BaAl2O4 in C2, -2.4% uniaxial strain along [001] by rigid-ion Morse (force field) -> V/N 14.5 Å3/atom; vs observed: unstrained BaAl2O4 (P6322): volume 14.82 Å³/atom (diffraction)
PtPO2F6 in No. 65 by rVV10 -> V/N 13.2 Å3/atom
NiRuCaO6 in No. 149 by MACE-MPA-0 (machine-learned potential) -> V/N 12.5 Å3/atom
NbLiK2O4 in No. 82 by DFT-LDA (remark: doubtful: it includes the strain energy of another functional's geometry) -> ΔH_f -2.54 eV/atom
B4NAs2Sb in No. 121, under 0.5 GPa by GGA-PBEsol -> frequency of the lowest Γ-point optical mode (negative values denote imaginary frequencies) 184.9 cm-1
Al2In2SbAs3 in No. 115, +0.75% [001] uniaxial strain by SCAN0 -> calculated smallest direct gap 1.858 eV
Ni2Nb in No. 71, +1.2% (001) biaxial strain by MS1 -> density of electronic states g(E) within roughly 0.2 eV on either side of the Fermi level 0.693 states/eV per atom, average Fermi velocity 3.687 10⁵ m/s, energy relative to the unstrained structure 3.712 meV/atom, average in-plane normal stress (+ tensile, − compressive) 4.137 GPa
AlGaBAs3 in No. 20 by GGA-PBEsol -> ΔH_f -0.17 eV/atom
MoV in No. 123, superlattice with 3/3 periodicity by GGA-PBEsol -> basal-plane ρ_e-ph at 300 K 8.541 μΩ cm, phonon-limited electrical resistivity ρ_c at 300 K 14.48 μΩ cm, electron-phonon interaction constant lambda 0.491, mean free path of electrons at 300 K 7.928 nm
SnGe in No. 164, +1.6% biaxial (0001) strain at constant perpendicular cell length by r²SCAN -> density of electronic states g(E) within roughly 0.2 eV on either side of the Fermi level 0.175 states/eV per atom, average Fermi velocity 4.200 10⁵ m/s, energy relative to the unstrained structure 4.740 meV/atom, average in-plane normal stress (+ tensile, − compressive) 1.734 GPa
Zn2CdMgTe4 in No. 115 by rev-vdW-DF2 -> calculated bandgap 1.08 eV
Hg2Be2STe3 in No. 25, -1% (001) biaxial strain by vdW-DF2 -> energy relative to the unstrained structure 1.070 meV/atom, average in-plane normal stress (+ tensile, − compressive) -0.583 GPa
InZnNiTi in No. 216 by optB88-vdW -> density of electronic states g(E) within roughly 0.2 eV on either side of the Fermi level 0.550 states/eV per atom, average Fermi velocity 3.703 10⁵ m/s
BiTaNa2O6 in No. 146, +1.6% (0001) biaxial strain by DD-r2SCANH -> calculated bandgap 3.05 eV
AlCu2 in No. 225 by rSCAN -> V/N 14.9 Å3/atom
Zn4Ag2Au4SrBa in No. 12, under 1.5 GPa by PET-OMAD-S (machine-learned potential) (remark: without LO-TO splitting) -> top zone-centre optical mode 193 cm-1
SnKFI2 in No. 11 by DFT-LDA -> V/N 28.8 Å3/atom
Bi2ZnSr2 in No. 36 by r²SCAN -> ΔH_f -0.84 eV/atom
KH2I in No. 59 by GGA-PBEsol -> frequency of the lowest Γ-point optical mode (negative values denote imaginary frequencies) -107.3 cm-1, average ε_∞ 2.372, n_∞ (orientational average) 1.540
Cu2ScLaO4 in No. 164 by r²SCAN -> V/N 15.5 Å3/atom
BiSbS3 in Pmn21, on the lattice of BiSbSe3 by r2SCAN+D3(BJ) -> ⟨d_NN⟩ 2.556 angstrom, first-shell ⟨d⟩ at the S site 2.684 angstrom
TiRb2Cl4Br2 in No. 139, +0.8% (001) biaxial strain by SCAN0 -> calculated smallest direct gap 4.078 eV
CdSnO3 in P21/m by HSEsol -> V/N 14.7 Å3/atom
VAg3Te4 in No. 215, +2% (110) biaxial strain by HSE -> calculated smallest direct gap 1.433 eV, energy relative to the unstrained structure 2.348 meV/atom, average in-plane normal stress (+ tensile, − compressive) 0.548 GPa
TaAlBa2O6 in No. 225 by GGA-PBEsol (remark: without LO-TO splitting) -> top zone-centre optical mode 780 cm-1
B2CTe in No. 122, under 5 GPa by SCAN0 -> calculated smallest direct gap 1.779 eV
MoTaN in No. 129 by GGA-PBEsol -> c-axis resistivity scaling figure of merit (ρ_0λ) 69.20 10⁻¹⁶ Ω m²
Au2Mn in No. 71 by MACE-MPA-0 (machine-learned potential) (remark: without LO-TO splitting) -> top zone-centre optical mode 160 cm-1
SnPbSe2 in No. 123, +0.8% (001) biaxial strain by r²SCAN -> energy relative to the unstrained structure 1.559 meV/atom, average in-plane normal stress (+ tensile, − compressive) 1.067 GPa
AlGeSe in No. 166 by r2SCAN+D3(BJ) -> V/N 24.1 Å3/atom
NaSbSe2 in No. 166 by HSE -> calculated bandgap 1.14 eV; vs observed: NaSbSe2 (Fm-3m): band gap 1.3 eV (298 K, approximate)
Pt2Si2S3O3 in No. 8 by rSCAN (remark: doubtful: it includes the strain energy of another functional's geometry) -> ΔH_f -1.20 eV/atom